Benchmark for C8H7NO3S (P21/m)

Volume. Calculations give 10.11 Å³/atom with r2SCAN+rVV10. In the lab it is 10.72 Å³/atom (173 K, diffraction).